Calculations on a sheet of SnSe2 with HSE06 yield an ionization energy of 6.60 eV.

Calculations on Ga3AlO6 in Cm (+1.6% uniaxial strain along [010]) with PBE yield a lattice constant a of 12.21 Å, a lattice constant b of 3.088 Å, a lattice constant c of 5.842 Å, a density of 5.162 g/cm³, a mean distance to the nearest neighbour of 1.879 Å and a shortest distance from O to its first shell of neighbours of 1.855 Å.

Calculations on MgNi₃O₄ in R3̄m (at 3 GPa) with PBE yield a largest spin moment on one atom of 1.348 μB.

With PBE, we obtain for In₃AlP₂As₂ in R3m a mean electron effective mass of 0.03 m_e.

With GW (G₀W₀@PBE), we obtain for InScN2 in P3m1 a calculated smallest direct gap of 2.118 eV.

Calculations on Pb₂HfTiO₆ in I4/m (+0.8% isotropic strain within the (001) plane) with PBEsol yield a calculated smallest direct gap of 2.302 eV.

With r2SCAN, we obtain for a sheet of AlCl₃ (biaxially strained in plane by +2%) (remark: without LO-TO splitting) a highest zone-center phonon frequency of 480 cm-1.

With rigid-ion Morse (force field), we obtain for TiSi₃O₈ in R3m (+3.38% [0001]/[11̄00] shear strain) an energy relative to the unstrained cell of 1.228 meV/atom and a shear stress of 1.266 GPa.

Calculations on MoAl in Cmmm with PBEsol yield a density of states within about 0.2 eV of the Fermi level of 0.553 states/eV per atom, a mean Fermi velocity of 6.389 10⁵ m/s, a shear modulus (Hill average) of 85.41 GPa, a Young's modulus (Hill average) of 222.6 GPa, a Poisson's ratio (Hill average) of 0.303 and a longitudinal speed of sound in a polycrystal of 6.670 km/s.

With vdW-DF-cx, we obtain for PHF₂ in P2₁2₁2₁ (-2.25% isotropic strain within the (001) plane) a volume of 11.4 Å³/atom.

Calculations on SiO2 in P6222 (+0.5% uniaxial strain along [0001]) with PBE (remark: without LO-TO splitting) yield a highest zone-center phonon frequency of 1162 cm-1. In experiments on unstrained SiO2 (rutile (stishovite), P42/mnm), the highest zone-centre phonon is 967 cm⁻¹ (Raman scattering).

With HSE06, we obtain for MnSe in Fm3̄m a net magnetic moment of 2.47 μB/atom.

Calculations on VOTe in Cmmm (at the lattice parameters of VOSe) with PBEsol yield a mean distance to the nearest neighbour of 2.106 Å and a mean distance from the Te site to its 3 nearest neighbours of 2.470 Å.

Calculations on LuCo4B in P6/mmm with r2SCAN yield a density of states within about 0.4 eV of the Fermi level of 0.872 states/eV per atom, a spin polarisation near the Fermi level of -59.34 % and a largest spin moment on one atom of 1.891 μB.

Calculations on Ruddlesden–Popper Li₂SrNb₂O₇ in Cmcm (uniaxial [010] strain of -1.5%) with PBEsol yield a mean electron effective mass of 0.45 m_e.

Calculations on wurtzite GaP in P63mc with GW (G₀W₀@PBE) yield a calculated smallest direct gap of 2.160 eV. Experiment gives GaP (P63mc) a band gap of 2.19 eV (nanostructure, film, 10 K, photoluminescence excitation).

Calculations on GeSiC₂ in P3m1 with MACE-MPA-0 (machine-learned potential) yield a shear modulus (Hill average) of 127.2 GPa, a Young's modulus (Hill average) of 310.0 GPa, an elastic constant C11 of 370.2 GPa, an elastic constant C12 of 109.1 GPa, an elastic constant C13 of 60.42 GPa and an elastic constant C33 of 451.7 GPa.

Calculations on Nb₄Ni₂B in Fd3̄m with PBE yield a largest spin moment on one atom of 0.000 μB.

With revPBE, we obtain for SnSi₅C₆ in Cm (-3% biaxial (001) strain at constant perpendicular cell length) a calculated band gap of 1.28 eV.

Calculations on Ta₃Te₂Se in P6̄m2 with r2SCAN yield a calculated band gap of 0.00 eV.

Calculations on rammelsbergite (NiAs₂) with PBE yield a volume of 16.7 Å³/atom. Experimentally, it has a volume of 16.29 Å³/atom (diffraction).

With PBE, we obtain for CdAl₂HfO₆ in P3̄m1 (+3% isotropic strain within the (0001) plane) a lattice constant a of 3.507 Å, a lattice constant c of 11.15 Å, a density of 6.166 g/cm³, a mean distance to the nearest neighbour of 1.928 Å, a shortest distance from Hf to its first shell of neighbours of 2.163 Å and a longest distance from Hf to its first shell of neighbours of 2.274 Å.

With AM05, we obtain for PbSiGe2 in P-4m2 (-0.5% uniaxial strain along [110]) a volume of 26.2 Å³/atom.

With PBE+U, we obtain for VO in R3̄m (uniaxial [0001] strain of -1%) a largest spin moment on one atom of 2.486 μB, an energy relative to the unstrained cell of 0.500 meV/atom and a uniaxial stress, positive in tension of -1.530 GPa.

With PBEsol, we obtain for TiNbCSi in R3m a lattice constant a of 3.049 Å, a lattice constant c of 19.84 Å, a density of 5.640 g/cm³ and a mean distance to the nearest neighbour of 2.270 Å.

With PBE, we obtain for SrMg in Pm-3m (at 4 GPa) a volume of 31.4 Å³/atom.

With AM05, we obtain for La₂MnSnO₆ in C2/m a mean electron effective mass of 0.53 m_e.

Calculations on ScNbO₂ in R3̄m with revPBE (remark: doubtful: it includes the strain energy of another functional's geometry) yield a formation energy of -1.99 eV/atom.

Calculations on fcc In with SCAN yield a density of states within about 0.2 eV of the Fermi level of 0.439 states/eV per atom and a mean Fermi velocity of 15.09 10⁵ m/s.

Calculations on K₃Na₂Br₅ in I4/mmm with PET-MAD-S 1.6 (machine-learned potential) (remark: without LO-TO splitting) yield a highest zone-center phonon frequency of 168 cm-1.

With CHGNet 0.3.0 (machine-learned potential), we obtain for SiSn in P6₃mc (-0.5% isotropic strain within the (0001) plane) a volume of 27.7 Å³/atom.

With revTPSS, we obtain for 14H-SiC (remark: doubtful: it includes the strain energy of another functional's geometry) a formation energy of -0.37 eV/atom. In experiments on SiC (phase not stated), the formation enthalpy is -66.2 kJ/mol (298 K).